Calculated properties

## ordered MgS0.5Te0.5 (P-4m2)
PET-OMat-S (machine-learned potential) results
volume: 28 Å³/atom

## MnWCoNi (Fmmm), (001) in-plane biaxial strain of +0.75%
r2SCAN results
volume: 12 Å³/atom

## TaNb3P4 (Pmmm)
rSCAN results
volume: 16 Å³/atom

## lanthanum copper oxysulfide (LaCuOS) (P4/nmm), ε_[110] = +1.5%, uniaxial
WC results
volume: 16 Å³/atom
lab value: unstrained LaCuOS (P4/nmm): volume 17.00 Å³/atom (diffraction)

## WTiO4 (Cmmm)
PBEsol results
volume: 11 Å³/atom

## Sr3GaNbO7 (I4mm)
PBEsol results
volume: 13 Å³/atom

## Ti3ZrO8 (Pm)
PET-OMAD-S (machine-learned potential) results
volume: 18 Å³/atom

## Sr2NbPbO6 (P4/mmm)
LDA results
volume: 14 Å³/atom

## Sn2CS2 (I4/mmm)
PBE+D3(BJ) results
volume: 18 Å³/atom

## PbSi3C2Ge2 (P3m1), at 6 GPa
GFN1-xTB (tight binding) results
volume: 16 Å³/atom

## Ga4AsN3 (P-43m)
GFN1-xTB (tight binding) results
volume: 15 Å³/atom

## LaCo2Si (R-3m)
PBE results
volume: 18 Å³/atom